First-principles data

AlSbO$_{4}$ (P3$_{1}$21) / GGA-PBE / V/N 16.4 Å3/atom
AlSb (F-43m), +3% biaxial strain in the (001) plane / PBE+D3 / V/N 30.7 Å3/atom; vs experiment: unstrained AlSb (F-43m): volume = 28.86 Å³/atom (diffraction)
WPt (Pmma), biaxial ε$_{∥}$ = -2%, (100) plane / r²SCAN / V/N 14.9 Å3/atom
NaLiB$_{2}$Br$_{8}$ (Amm2) / GGA-PBEsol (remark: doubtful) / harmonic average of the effective mass of holes over crystal directions 4.149 m_e
B2 NiMn (Pm-3m) / LDA / Fermi-level density of states 0.879 states/eV per atom / ⟨v$_{F}$⟩ 3.354 10⁵ m/s / near-E$_{F}$ spin polarization -58.06 % / maximum site-projected spin moment 3.185 μ_B
Ge$_{2}$N$_{2}$O (Imm2), -3% [010] uniaxial strain / PBEsol+D3(BJ) / conduction-band effective mass 0.32 m_e
Ga$_{4}$Al$_{2}$N$_{3}$P$_{3}$ (Cm), biaxial ε$_{∥}$ = -4.5%, (100) plane / GGA-PBEsol / V/N 14.4 Å3/atom
rutile SnO2 (P42/mnm), +2.4% shear strain between [100] and [001] / AM05 / strain energy per atom 1.770 meV per atom / shear stress τ 1.854 GPa
SC16 GaAs (Pa-3) / RPBE / V/N 22.7 Å3/atom; vs experiment: GaAs (F-43m): volume = 22.59 Å³/atom (diffraction)
NaBr (P6$_{3}$/mmc), initial structure: wurtzite / GGA-PBE / D$_{calc}$ 2.565 g/cm^3 / nearest-neighbor distance averaged over all atoms 2.921 angstrom / unit-cell parameter a 5.060 angstrom / unit cell dimension c 6.008 angstrom / smallest separation between any sodium atom and another atom 2.921 angstrom; vs experiment: NaBr (cubic, Fm-3m): density = 3.21 g/cm³ (293 K)
NaYF4 (R-3m), +1% uniaxial strain along [0001] / PET-MAD-S 1.6 (machine-learned potential) / strain energy per atom 0.277 meV per atom / uniaxial stress σ (positive in tension) 0.641 GPa
WTi$_{3}$Si$_{4}$ (Pmm2) / PET-MAD-S 1.6 (machine-learned potential) (remark: without LO-TO splitting) / maximum zone-center phonon frequency (no LO-TO splitting) 429 1/cm